Computed values

* B2 MnPd (No. 221), -1% isotropic strain within the (111) plane: HSE06 hybrid DFT (remark: not the ground state) computed band-gap energy 0.00 eV; vs measured: unstrained MnPd (P4/mmm): band gap 0 eV (metallic, no gap)
* MoNi3 (P63/mmc): HSE06 hybrid DFT computed band-gap energy 0.00 eV
* AgAlO2 (Pna21), +1.5% uniaxial strain along [010], other dimensions held: DFT (PBEsol) computed band-gap energy 0.70 eV; vs measured: AgAlO2 (Pna21): optical gap 2.8 eV (give or take 0.1, at an unstated temperature, by diffuse reflectance, on a powder)
* Pt6GaGe (No. 121), +1.6% isotropic strain within the (001) plane: r2SCAN+SOC computed band-gap energy 0.00 eV
* Co3N (P6322), -1% biaxial strain in the (11-20) plane: HSE06 hybrid DFT computed band-gap energy 0.00 eV
* TaTiNbW4Cr (No. 8): HSE12s computed band-gap energy 0.00 eV
* ZrMo2S8 (No. 164): HSE06+D3(BJ) computed band-gap energy 1.07 eV
* Sr2Pt6Si (C2/m), -1.5% uniaxial strain along [100]: HSE06 hybrid DFT computed band-gap energy 0.00 eV
* TiNi5 (No. 65), (001) in-plane biaxial strain of +1.5%, no out-of-plane cell relaxation: r2SCAN meta-GGA computed band-gap energy 0.00 eV
* BaGe3Te4 (No. 6), +1.5% isotropic strain within the (100) plane: DFT-LDA computed band-gap energy 0.60 eV
* Rh2Pd (No. 164): DFT-LDA computed band-gap energy 0.00 eV
* Ca2MnI6 (No. 162): evGW0@r2SCAN computed band-gap energy 5.06 eV
* LuGaH4F2 (No. 139): HSE06 hybrid DFT computed band-gap energy 3.27 eV
* layered perovskite K2SrTa2O7, under uniaxial strain of -1% in the [110] direction: HSE06 hybrid DFT computed band-gap energy 3.63 eV; vs measured: unstrained K2SrTa2O7 (I4/mmm): band gap 3.8 eV (powder, diffuse reflectance)
* Ca8Ni3Pt (No. 6), uniaxial ε_[001] = -2.4%, ε⊥ = 0: HSE06 hybrid DFT computed band-gap energy 0.00 eV
* Sr2SnPtO6 (No. 225): sX-LDA computed band-gap energy 1.41 eV